{"compound": "InP", "system": "(1 1 0) slab, 10.4 Å thick", "method": "HSE06@PBE", "calculated band gap Eg [eV]": 1.63, "experiment": "bulk InP (F-43m): band gap = 1.35 eV (300 K)"}
{"compound": "InAlO3", "space_group": "#12", "method": "DFT-PBEsol", "calculated band gap Eg [eV]": 2.08}
{"compound": "GaAlIn2O6", "space_group": "#6", "method": "HSE06@PBE", "calculated band gap Eg [eV]": 2.77}
{"compound": "Sb2Se3", "space_group": "#62", "method": "HSE06@PBE", "calculated band gap Eg [eV]": 1.20, "experiment": "band gap = 1.2 eV (300 K)"}
{"compound": "WMoS2Te2", "space_group": "#8", "method": "DFT (LDA)", "calculated band gap Eg [eV]": 0.52}
{"compound": "Cd2AsCl", "space_group": "P3m1", "system": "(11-20) surface, 4.5 Å film", "method": "DFT-HSE06", "calculated band gap Eg [eV]": 2.50}
{"compound": "rocksalt PbSe", "space_group": "#225", "system": "(1 1 0) slab, 13.2 Å thick", "method": "DFT-PBE", "calculated band gap Eg [eV]": 0.95, "experiment": "bulk PbSe (Fm-3m): band gap = 0.27 eV (approximate)"}
{"compound": "SrCaPBr", "space_group": "#123", "system": "(1 1 0) slab, 6.1 Å thick", "method": "DFT-HSE06", "calculated band gap Eg [eV]": 1.73}
{"compound": "InAlGa2S6", "space_group": "#8", "system": "(0 1 0) slab, 3.7 Å thick", "method": "HSE06@PBE", "calculated band gap Eg [eV]": 2.46}
{"compound": "half-Heusler HfPtGe", "system": "(1 1 0) slab, 10.8 Å thick", "method": "DFT-HSE06", "calculated band gap Eg [eV]": 0.33}
{"compound": "willemite-II Si3N4", "method": "B3LYP", "calculated band gap Eg [eV]": 6.09, "experiment": "Si3N4 (amorphous): band gap = 5.0 eV (approximate value)"}
{"compound": "alpha-quartz GeO2", "space_group": "#152", "method": "DFT-PBEsol", "calculated band gap Eg [eV]": 3.37, "experiment": "band gap = 6.6 eV (hexagonal, quartz type)"}
{"compound": "AlGaTeSe", "space_group": "#156", "method": "GW (G0W0 from PBE)", "calculated band gap Eg [eV]": 1.39}
{"compound": "Mg2Sn", "system": "film, in (111) orientation,, ≈12 Å thick, Mg → In substitution at the outermost Mg sites", "method": "DFT-PBE", "calculated band gap Eg [eV]": 0.00}
{"compound": "Cd3SeS2", "space_group": "#36", "system": "(1 1 0) slab, 12.6 Å thick", "method": "HSE06@PBE", "calculated band gap Eg [eV]": 2.34}
{"compound": "orthorhombic perovskite MgGeO3", "system": "(0 0 1) slab, 9.9 Å thick", "method": "HSE06@PBE", "calculated band gap Eg [eV]": 3.59, "experiment": "bulk MgGeO3 (Pbca): optical gap = 5.68 eV (polycrystal, 295 K, diffuse reflectance)"}